Calculated properties

As measured, GeO2 (P42/mnm) has a volume of 9.23 Å³/atom (diffraction). Within DFT-r2SCAN, GeO2 in I-43m is found to have an average volume per atom of 20.0 Å^3/atom.